Computed values

| compound | space group | system | theory | remark | calculated band-gap energy [eV] | expt. |
|---|---|---|---|---|---|---|
| SrMg2Pt | Cmcm | (001)-oriented surface, film thickness 12.2 Å | r2SCAN+SOC | - | 0.00 | - |
| LiSb3O4Cl2 | Amm2 | (110)-oriented surface, film thickness 5.6 Å | HISS | doubtful: the cell's symmetry or starting geometry may have kept it from a lower structure | 3.55 | - |
| orthorhombic CoSe2 | Pnnm | (010)-oriented surface, film thickness 14.3 Å | HSE06 hybrid DFT | - | 0.00 | bulk CoSe2 (Pa-3): band gap = 0 eV (a metal, no gap) |
| Lu4Zr3TiO14 | R-3m | - | HSE06 hybrid DFT | - | 4.02 | - |
| KTiS2 | R3m | (11-20) surface, 7.1 Å film | r2SCAN meta-GGA | - | 0.32 | - |
| SrLa3Mg2 | P4/mmm | - | DFT (PBEsol) | - | 0.00 | - |
| CrPS3Te | C2/m | sheet, 1L | HISS | - | 2.17 | - |
| V2O5 | P2_1/c | sheet, 2-layer slab | LDA+U | - | 2.62 | bulk V2O5 (Pmmn): band gap = 2.1 eV |
| orthorhombic CaZrO3 | Pnma | (001)-oriented surface, film thickness 5.6 Å | HSE03 | - | 4.49 | - |
| TiVN | P4/nmm | (100)-oriented surface, film thickness 4.5 Å | BEEF-vdW | - | 0.00 | - |
| NiAgAl3 | R3m | (11-20)-oriented surface, film thickness 8.5 Å | HSE12s | - | 0.00 | - |
| Au2Al | - | (110) film, with a thickness of about 8 Å | vdW-DF3-opt2 | - | 0.00 | - |